Experimentally, Li2Pd (P6/mmm) has a volume of 14.09 Å³/atom (diffraction).
Task: estimate the r2SCAN result for Li2Pd (P6/mmm).
Answer: V/N 13.8 A^3/atom

Task: estimate the r2SCAN+rVV10 result for trigonal Cs₃As₂Cl₉ (P-3m1).
Answer: V/N 29.5 A^3/atom

Q: What does r2SCAN+rVV10 give for monoclinic Cs₂Ag₃Te₂F (C2/m)?
A: The V/N is 29.5 A^3/atom.

Q: What does PBEsol give for LaNiGa2 (Cmcm)?
A: The V/N is 18.7 A^3/atom.

Task: estimate the r2SCAN+rVV10 result for trigonal lead cadmium bromide PbCdBr₃ (P-3m1).
Answer: V/N 33.6 A^3/atom

When YMg2 (P63/mmc) is measured, the volume is 25.47 Å³/atom (diffraction).
Task: estimate the r2SCAN result for YMg2 (P4/nmm).
Answer: V/N 26.2 A^3/atom

Task: estimate the r2SCAN result for LiInO2 (R-3m).
Answer: V/N 10.9 A^3/atom

Task: estimate the r2SCAN result for monoclinic rubidium sodium barium fluoride RbNaBa₂F₆ (P2₁/c).
Answer: V/N 19.3 A^3/atom

Task: estimate the r2SCAN result for hexagonal magnesium hafnium boride Mg₃HfB₄ (P-6m2).
Answer: V/N 12.8 A^3/atom

Task: estimate the r2SCAN result for hexagonal yttrium aluminum carbide Y₂Al₅C₅ (P-6m2).
Answer: V/N 13.4 A^3/atom

Task: estimate the optB86b-vdW result for monoclinic thallium gallium sulfide Tl₃GaS₃ (P2₁/c).
Answer: V/N 26.7 A^3/atom

Task: estimate the r2SCAN result for trigonal PbAs₂O₆ (P-31m).
Answer: V/N 12.7 A^3/atom

Task: estimate the r2SCAN result for rhombohedral SnSi₄O(AsO₄)₆ (R-3c).
Answer: V/N 14.0 A^3/atom

Q: What does r2SCAN+rVV10 give for hexagonal strontium magnesium copper phosphide Sr₂Mg₂CuP₃ (P6₃/mmc)?
A: The V/N is 22.0 A^3/atom.

Q: What does r2SCAN give for tetragonal Pt₅SbP (P4/mmm)?
A: The V/N is 16.2 A^3/atom.

Q: What does r2SCAN give for BaRuGe3 (I4mm)?
A: The V/N is 21.4 A^3/atom.

Task: estimate the r2SCAN result for Lu5ScGa10O24 (I-4c2).
Answer: V/N 11.2 A^3/atom

Task: estimate the r2SCAN+rVV10 result for hexagonal Ca₃Cu₂P₂S (P6₃/mmc).
Answer: V/N 19.4 A^3/atom

Task: estimate the r2SCAN result for tetragonal yttrium nickel beryllium carbide YNiBeC (P4/nmm).
Answer: V/N 13.1 A^3/atom

When Y2Ge2O7 (P43212) is measured, the volume is 13.01 Å³/atom (295 K, diffraction).
Q: What does r2SCAN give for pyrochlore Y₂Ge₂O₇?
A: The V/N is 11.1 A^3/atom.

Q: What does r2SCAN give for Hf2CO2 (P-3m1)?
A: The V/N is 11.7 A^3/atom.

Task: estimate the r2SCAN+rVV10 result for orthorhombic lanthanum platinum hydride La₂Pt₂H (Amm2).
Answer: V/N 20.2 A^3/atom

Task: estimate the r2SCAN+rVV10 result for wurtzite-stannite Ag₂HgSnS₄.
Answer: V/N 24.3 A^3/atom

As measured, YPt3 (Pm-3m) has a volume of 16.84 Å³/atom (diffraction).
Task: estimate the r2SCAN result for L12 YPt₃.
Answer: V/N 17.2 A^3/atom

Q: What does r2SCAN give for tetragonal intermetallic ThPa₄ (P4/nmm)?
A: The V/N is 26.1 A^3/atom.

Task: estimate the r2SCAN+rVV10 result for monoclinic tin tungsten oxide Sn₂WO₅ (C2/m).
Answer: V/N 16.1 A^3/atom

When IrSn2 (Fm-3m) is measured, the volume is 21.22 Å³/atom (diffraction).
Q: What does r2SCAN+rVV10 give for cubic intermetallic IrSn₂ (Fm-3m)?
A: The V/N is 21.3 A^3/atom.

Q: What does PBE give for MgPt6Cd (Fm-3m)?
A: The V/N is 16.1 A^3/atom.

Q: What does PBE give for hexagonal intermetallic KPt₂ (P6/mmm)?
A: The V/N is 27.6 A^3/atom.

Task: estimate the r2SCAN result for tetragonal titanium tin hydride Ti₂SnH₃ (I4/mmm).
Answer: V/N 10.8 A^3/atom

Task: estimate the r2SCAN+rVV10 result for tetragonal rubidium iridium phosphide RbIr₂P₂ (I4/mmm).
Answer: V/N 20.8 A^3/atom

Q: What does r2SCAN+rVV10 give for Pd7Au2Bi (C2/m)?
A: The V/N is 16.0 A^3/atom.